{"compound": "zinc-blende AlP", "system": "+2.25% shear strain between [110] and [001]", "method": "GW (G0W0@PBE)", "calculated minimum direct band gap [eV]": 3.961, "experiment": "unstrained AlP (F-43m): smallest direct gap 3.62 eV"}
{"compound": "BNO4", "space_group": "I-4", "method": "HSE06", "calculated minimum direct band gap [eV]": 8.908}
{"compound": "cubic KBH₄", "space_group": "F4̄3m, #216", "method": "HSE06@PBE", "calculated minimum direct band gap [eV]": 7.694}
{"compound": "Mg1 O2 Sn1", "space_group": "P4mm, #99", "system": "at 4 GPa", "method": "HSE06@PBE", "calculated minimum direct band gap [eV]": 2.506}
{"compound": "ilmenite-type MgGeO₃", "method": "HSEsol", "calculated minimum direct band gap [eV]": 5.868, "experiment": "MgGeO3 (Pbca): optical gap 5.68 eV (polycrystal, 295 K, diffuse reflectance)"}
{"compound": "WTeS", "system": "sheet", "method": "HSE06", "calculated minimum direct band gap [eV]": 1.989}
{"compound": "ordered Rb₀.₅Li₀.₅SnCl₃", "space_group": "P4/mmm, #123", "system": "at 3 GPa", "method": "PBEsol", "calculated minimum direct band gap [eV]": 0.330}
{"compound": "wurtzite ZnSe", "space_group": "P63mc", "method": "LDA", "calculated minimum direct band gap [eV]": 1.127, "experiment": "band gap 2.8 eV (wurtzite, 0 K, direct)"}